Simulation summary

* CsPbBr3 (cesium lead bromide) [I4/mcm], ε_biax = +1.6% in the (110) plane: r²SCAN volume 41.7 Å³/atom; vs lab value: unstrained CsPbBr3 (Pnma): volume = 39.83 Å³/atom (diffraction)
* Ba4CoCuAg2N2 [I4/mmm]: r2SCAN+rVV10 volume 23.8 Å³/atom
* Ta2NbAsSb2 [Amm2]: PBEsol volume 19.4 Å³/atom
* HfPtS4 [P-3m1], ε_biax = +1% in the (0001) plane: SevenNet-0+D3(BJ) (machine-learned potential) volume 19.5 Å³/atom
* Ga5N4P [R3m]: GFN1-xTB (tight binding) volume 15.0 Å³/atom
* Mg2ScSn [P4/mmm]: PBEsol volume 21.2 Å³/atom
* SrIrCuZn [R3m], -1% uniaxial strain along [1-100]: r2SCAN+SOC volume 21.2 Å³/atom
* MgSn2Bi2 [Cmc2_1]: vdW-DF3-opt2 volume 29.4 Å³/atom
* MnRhPtZn [F-43m]: r²SCAN volume 14.0 Å³/atom
* Pt2Pd [Fmmm]: HSE06 volume 15.0 Å³/atom
* pyrite-type lead dioxide: PBEsol volume 12.9 Å³/atom; vs lab value: PbO2 (P42/mnm): volume = 13.88 Å³/atom (diffraction)
* Zn5Se2Te3 [R3m]: optB88-vdW volume 26.9 Å³/atom